First-principles data

Ga$_2$AlN$_3$ (P3m1, No. 156), under biaxial strain of +2% in the (0001) plane by r2SCAN meta-GGA -> calculated band gap 2.74 eV [lab value: Ga2AlN3 (alloy, P63mc): band gap = 4.09 eV (film, photoluminescence peak)]
HfScZn$_4$ (P6$_3$mc, No. 186) by PET-OMAD-S (machine-learned potential) -> shear modulus (Hill average) 52.01 GPa, Young's modulus (Hill average) 132.5 GPa, elastic constant C11 170.6 GPa, elastic constant C12 60.38 GPa, elastic constant C13 62.76 GPa, elastic constant C33 165.8 GPa
RhCo$_2$Ni$_8$ (C2/m, No. 12), under biaxial strain of -2.4% in the (010) plane by MS-B86bl -> density of states within about 0.4 eV of the Fermi level 1.020 states/eV per atom, spin polarisation near the Fermi level -60.70 %, largest spin moment on one atom 1.839 μB
ordered Ba$_{0.5}$Sr$_{0.5}$TlI$_3$ (R3, No. 146), +4.5% uniaxial deformation along [0001] by mBEEF -> mean electron effective mass 1.25 electron masses
In$_2$BiS (P4/mmm, No. 123) by r2SCAN meta-GGA -> density 7.298 g/cm³, mean distance to the nearest neighbour 2.972 Å, lattice constant a 4.245 Å, lattice constant c 5.944 Å, mean distance from the S site to its 6 nearest neighbours 2.992 Å
La2PbI2 (R-3m), -0.5% biaxial strain in the (001) plane by r2SCAN+D3(BJ) -> hole mass (harmonic mean over directions) 0.662 m_e, median energy of the optical transitions 1.802 eV, energy relative to the unstrained cell 0.379 meV/atom, mean in-plane stress, positive in tension -0.291 GPa
LaSeO (Cmce, No. 64) by GW (G0W0 from HSE06) -> calculated band gap 1.99 eV
Au$_4$InSn$_2$Sb (Pmm2, No. 25) by GGA-PBEsol -> formation energy -0.15 eV per atom
BaGaSiF (P4/nmm, No. 129) by GGA-PBEsol -> density of states within about 0.2 eV of the Fermi level 0.139 states/eV per atom
V$_2$FePt$_5$ (Cmmm, No. 65) by GGA-PBEsol (remark: doubtful) -> net magnetic moment 0.20 μB per atom
MgBeGe$_2$P$_4$ (I$\bar{4}$, No. 82), constrained to the MgBeSi$_2$P$_4$ lattice by HSE06 hybrid DFT -> calculated band gap 1.84 eV
NbPd$_2$ (Immm, No. 71), under biaxial strain of +1.2% in the (001) plane by r2SCAN+SOC -> density of states within about 0.2 eV of the Fermi level 0.606 states/eV per atom, mean Fermi velocity 5.477 10⁵ m/s, energy relative to the unstrained cell 5.162 meV/atom, mean in-plane stress, positive in tension 4.294 GPa
PbTiH4 (R-3m) by MACE-MPA-0 (machine-learned potential) -> volume 11.2 Å³ per atom
ZnY$_2$GeN$_4$ (I$\bar{4}$2m, No. 121) by r2SCAN meta-GGA -> hole mass (harmonic mean over directions) 1.609 m_e
TiMoS$_4$ (P$\bar{6}$m2, No. 187) by r2SCAN+D3(BJ) -> volume 18.4 Å³ per atom
LaCrCl$_2$F$_4$ (I4/mmm, No. 139), FM by r2SCAN meta-GGA -> lattice constant a 5.960 Å, lattice constant c 10.34 Å, density 3.055 g/cm³, mean distance to the nearest neighbour 2.067 Å
Mg$_3$LuSc$_2$N$_3$O$_3$ (C2/m, No. 12) by SevenNet-0 (machine-learned potential) -> volume 11.3 Å³ per atom
Cs3Na3Bi2 (P3m1) by r2SCAN meta-GGA -> formation energy -0.48 eV per atom
Pb2Hg3SSe4 (R3m) by r2SCAN meta-GGA -> density 7.681 g/cm³, mean distance to the nearest neighbour 2.685 Å, lattice constant a 4.335 Å, lattice constant c 54.37 Å, mean distance from the Pb site to its 4 nearest neighbours 2.981 Å
Ni$_6$BBi$_2$ (Fm$\bar{3}$m, No. 225), -1% uniaxial deformation along [110] by r2SCAN meta-GGA -> density of states within about 0.2 eV of the Fermi level 0.785 states/eV per atom, energy relative to the unstrained cell 0.152 meV/atom, uniaxial stress, positive in tension -0.560 GPa
TiIrCoRu (F$\bar{4}$3m, No. 216) by GGA-PBEsol -> lowest optical phonon at the zone centre (negative if imaginary) 55.97 cm⁻¹
Nb$_5$Se$_4$ (I4/m, No. 87), -0.75% uniaxial deformation along [100] by GFN1-xTB (tight binding) -> calculated band gap 0.00 eV [lab value: unstrained Nb5Se4 (I4/m): band gap = 0 eV (a metal, no gap)]
C$_8$H$_5$NiS$_5$ (P2$_1$, No. 4), external pressure of 3 GPa by PBEsol+SOC -> net magnetic moment 0.05 μB per atom
W$_4$AuGeC$_2$ (P$\bar{6}$m2, No. 187), constrained to the Cr$_4$AuGeC$_2$ lattice by SevenNet-0 (machine-learned potential) -> bulk modulus 667 GPa
MgGe$_2$ (R$\bar{3}$m, No. 166) by GGA-PBEsol -> volume 20.6 Å³ per atom
CsHg (Pm-3m) by MACE-MPA-0 (machine-learned potential) -> elastic Debye temperature 59.65 K
Ir$_2$HgGa (P4$_2$/mmc, No. 131) by GGA-PBEsol -> volume 15.4 Å³ per atom
Hf$_3$Zr$_2$VN$_6$ (P3m1, No. 156), under biaxial strain of +2% in the (0001) plane by GGA-PBEsol -> density of states within about 0.4 eV of the Fermi level 0.433 states/eV per atom, energy relative to the unstrained cell 15.67 meV/atom, mean in-plane stress, positive in tension 10.87 GPa
Ca$_3$Fe$_2$O$_5$Br$_2$ (I4/mmm, No. 139), under biaxial strain of -1.5% in the (001) plane by rev-vdW-DF2 -> net magnetic moment 0.56 μB per atom
Ru$_5$Pt$_4$ (I4/mmm, No. 139), +3% uniaxial deformation along [110] by HSE06 hybrid DFT -> volume 14.2 Å³ per atom
ordered Zr$_{0.25}$Ti$_{0.75}$Se$_3$ (Cm, No. 8), -1% uniaxial deformation along [100] by GFN1-xTB (tight binding) (remark: doubtful) -> energy relative to the unstrained cell 1.704 meV/atom, uniaxial stress, positive in tension -2.794 GPa
K4Li2AlGaP4 (I222), +1.5% biaxial strain in the (001) plane by HSE06 hybrid DFT -> lattice constant a 6.219 Å, lattice constant b 6.221 Å, lattice constant c 14.60 Å, density 2.299 g/cm³, mean distance to the nearest neighbour 2.751 Å, shortest distance from Ga to its first shell of neighbours 2.446 Å